Computed values

NaNbN2 in R-3m by the RPA on formation and cohesion (on PBE's orbitals) -> formation energy by the RPA -0.82 eV per atom, cohesive energy by the RPA 5.18 eV per atom
cubic AlIr₂Sc in Fm3̄m by the RPA on formation and cohesion (on PBEsol's orbitals) -> formation energy by the RPA -1.04 eV per atom
pyrite-type palladium diarsenide by the RPA on formation and cohesion (on PBEsol's orbitals) (remark: from grey As) -> formation energy by the RPA -0.36 eV per atom
rock-salt lithium fluoride by the RPA on formation and cohesion (on PBE's orbitals) -> formation energy by the RPA -3.13 eV per atom, cohesive energy by the RPA 4.19 eV per atom [measured: formation enthalpy -147.45 kcal/mol, or -3.197 eV/atom (single crystal, 298.15 K), cohesive energy 854.33 kJ/mol (298.15 K, atomisation enthalpy at 298 K)]
hexagonal BaSnZn in P6₃/mmc by the RPA on formation and cohesion (on PBEsol's orbitals) (remark: from white Sn) -> formation energy by the RPA -0.63 eV per atom
TiNbN2 in R-3m by the RPA on formation and cohesion (on PBEsol's orbitals) (remark: from hcp Ti) -> formation energy by the RPA -1.40 eV per atom
α′-digallium trisulfide in Cc by the RPA on formation and cohesion (on PBEsol's orbitals) -> formation energy by the RPA -0.82 eV per atom, cohesive energy by the RPA 3.49 eV per atom [measured: formation enthalpy -516 kJ/mol, or -1.07 eV/atom (298 K, thermochemical tables), cohesive energy 3.92 eV per atom (heats of formation)]
antiperovskite CLa₃Sn by the RPA on formation and cohesion (on PBEsol's orbitals) (remark: from white Sn) -> formation energy by the RPA -0.51 eV per atom